Calculated properties

According to r2SCAN, SrNiH6 (space group #166) has a volume of 9.7 Å³ per atom.
According to r2SCAN+U, MgVO3 (space group #62) has a volume of 9.5 Å³ per atom. In experiments on MgVO3 (Cmmm), the volume is 13.88 Å³/atom (diffraction).
According to r2SCAN+rVV10, the (201) Gd2Rh2Hg surface (space group #127) has a surface energy of 1.28 J/m².
At the r2SCAN level, Hf2NbFe8Al (space group #160) shows a density of 9.29 g/cm³, an energy above competing phases of 31 meV/atom, a cohesive energy of 5.19 eV/atom and a states at Fermi level of 0.55 per eV per atom.